First-principles data

LaSc3O6 in Imm2 (+0.5% biaxial strain in the (010) plane) was studied in GGA-PBEsol, where its average volume per atom equals 12.4 A^3/atom.
VHg in R-3m was studied in SCAN+rVV10 (remark: not the ground state; doubtful: it relaxed to a cell whose proportions differ from the given one's by over 8%), where its ΔH_f equals 0.27 eV atom⁻¹.
monoclinic Sn2InAlBa4P2 in Pm, #6 was studied in TASK, where its theoretical band gap E_g equals 0.54 eV.
Within rev-vdW-DF2, TaNbVN3 in P3m1 (+1.5% biaxial strain in the (0001) plane) is found to have a density of states within about 0.2 eV of the Fermi energy of 0.153 states/eV per atom, an E_strained − E_unstrained of 10.32 meV/atom and an average in-plane stress (σ_xx + σ_yy)/2 (tensile > 0) of 10.52 GPa.
tetragonal TaZr2Sb in P4/mmm, #123 was studied in r²SCAN, where its average volume per atom equals 21.1 A^3/atom.
Within PET-OMat-S (machine-learned potential), monoclinic Si4C3Ge in Pm, #6 is found to have an average volume per atom of 12.7 A^3/atom.
cubic Co3Si in Pm-3m, #221 (ferromagnetic (111) sheets with alternating magnetization) was studied in HSE12s, where its density of states within about 0.4 eV of the Fermi energy equals 0.183 states/eV per atom and its maximum local spin moment equals 1.959 Bohr magnetons.
Within r²SCAN, tetragonal V4W in I4/m, #87 ((001) biaxial strain, ε = +1%) is found to have an out-of-plane strain ε_⊥ for the (001) orientation of -0.913 %.
As measured, unstrained Bi2AgS3Cl (P21/m) has a volume of 23.39 Å³/atom (diffraction). monoclinic Bi2AgS3Cl in P21/m, #11 ((001) biaxial strain, ε = +1%) was studied in GGA-PBEsol, where its average volume per atom equals 22.7 A^3/atom.
tetragonal Lu2GeTe in I-42d, #122 was studied in r²SCAN, where its electron effective mass m* equals 0.86 m_0.
Within PET-MAD-S 1.6 (machine-learned potential), Sc2TaC2 in C2/c (-1% biaxial strain in the (001) plane) is found to have an E_strained − E_unstrained of 2.647 meV/atom and an average in-plane stress (σ_xx + σ_yy)/2 (tensile > 0) of -2.905 GPa.
tetragonal FeV4Te4 in I4/m, #87 was studied in r²SCAN, where its average volume per atom equals 20.7 A^3/atom.
tetragonal SnInMgAs in P4mm, #99 was studied in TM, where its ΔH_f equals -0.13 eV atom⁻¹.
Within r²SCAN, monoclinic TiCaGe2O7 in C2, #5 (remark: doubtful) is found to have an electron effective mass m* of 2.84 m_0.
tetragonal W3Ta5 in P4/mmm, #123 (-2.4% strain applied along the [001] axis) was studied in WC, where its density of states within about 0.2 eV of the Fermi energy equals 0.867 states/eV per atom.
Within r²SCAN, tetragonal Ga2InSe4 in P-42m, #111 ((100) biaxial strain, ε = +1.2%) is found to have an average volume per atom of 27.9 A^3/atom.
tetragonal In3ZnCo4 in P4/mmm, #123 was studied in HSE, where its density of states within about 0.2 eV of the Fermi energy equals 0.215 states/eV per atom, its Voigt–Reuss–Hill shear modulus equals 85.42 GPa, its Young's modulus (Voigt–Reuss–Hill average) equals 216.8 GPa, its elastic constant C11 equals 246.0 GPa, its elastic constant C12 equals 113.5 GPa and its elastic constant C13 equals 109.2 GPa.
Sn4Zn2S3Se3 in C2/m was studied in SevenNet-l3i5 (machine-learned potential) (remark: without LO-TO splitting), where its top zone-centre optical mode equals 223 1/cm.
Within SOGGA11, tetragonal Mn2CaP2 in I4/mmm, #139 (ferromagnetic (110) sheets with alternating magnetization) (remark: doubtful: it includes the strain energy of another functional's geometry) is found to have an energy referenced to the solution from a ferromagnetic initial guess of 31.99 meV per Mn atom.
orthorhombic BiAlTe in Pnma, #62 was studied in GGA-PBEsol (remark: doubtful: it relaxed to a cell whose proportions differ from the given one's by over 8%), where its median optical transition energy E_med equals 2.784 eV.
Within MACE-MPA-0 (machine-learned potential), monoclinic CdZn2Au8 in C2/m, #12 is found to have an average volume per atom of 17.7 A^3/atom.
triclinic In4TeSeS2 in P1, #1 was studied in r2SCAN+D3(BJ), where its electron effective mass m* equals 0.16 m_0.
As measured, unstrained GaN (P63mc) has a volume of 11.52 Å³/atom (diffraction). Within GFN1-xTB (tight binding), beta-gallium mononitride (+0.8% strain applied along the [110] axis) is found to have an average volume per atom of 13.0 A^3/atom.
Sc4CoNi3Ga8 in Cm was studied in r2SCAN+rVV10, where its ΔH_f equals -0.67 eV atom⁻¹.
Within MS2, tetragonal ytterbium orthoarsenate (YbAsO4) in I41/amd, #141 (+1.5% strain applied along the [001] axis) (remark: doubtful) is found to have a directionally averaged hole effective mass (harmonic mean) of 2.768 m_0.
trigonal HfBaAs2O8 in P-3m1, #164 was studied in GGA-PBEsol, where its frequency of the lowest Γ-point optical mode (negative values denote imaginary frequencies) equals -55.94 1/cm, its absorption edge at α = 10 μm⁻¹ equals 4.894 eV, its power reflection coefficient at 589 nm equals 9.887 %, its 589 nm refractive index equals 1.917, its absorption index k at 589 nm equals 0.000 and its 193 nm refractive index equals 2.166.
Within MACE-MPA-0 (machine-learned potential), tetragonal Pd5MnSb in P4/mmm, #123 (remark: without LO-TO splitting) is found to have a top zone-centre optical mode of 204 1/cm.
Within r2SCAN+D3(BJ), orthorhombic silicon(IV) sulfide in Ibam, #72 ((010) biaxial strain, ε = -4.5%) is found to have a theoretical band gap E_g of 3.01 eV.
cubic GaMnPdHf in F-43m, #216 was studied in GGA-PBEsol, where its density of states within about 0.2 eV of the Fermi energy equals 0.393 states/eV per atom, its ⟨v_F⟩ equals 1.878 10⁵ m/s, its Voigt–Reuss–Hill shear modulus equals 68.64 GPa, its Young's modulus (Voigt–Reuss–Hill average) equals 182.8 GPa, its elastic constant C11 equals 255.4 GPa and its elastic constant C12 equals 143.3 GPa.
SrRhO6I in P312 was studied in HSE (remark: doubtful: two programs disagree under PBEsol), where its lattice parameter along the a axis equals 5.180 angstrom and its mean nearest-neighbour (NN) spacing equals 1.969 angstrom.
MgCoNi3O8 in R-3m (+1.5% biaxial strain in the (11-20) plane) was studied in HSE, where its average volume per atom equals 10.2 A^3/atom.
orthorhombic IrAsTe in Pca21, #29 was studied in GGA-PBEsol, where its ΔH_f equals -0.46 eV atom⁻¹.